Th(SO4)(OH)2 (Pnma): theory against experiment

### Volume
| source | value | notes |
|---|---|---|
| r²SCAN | 12.67 Å³/atom | calculated |
| experiment | 12.45 Å³/atom | 100 K, diffraction |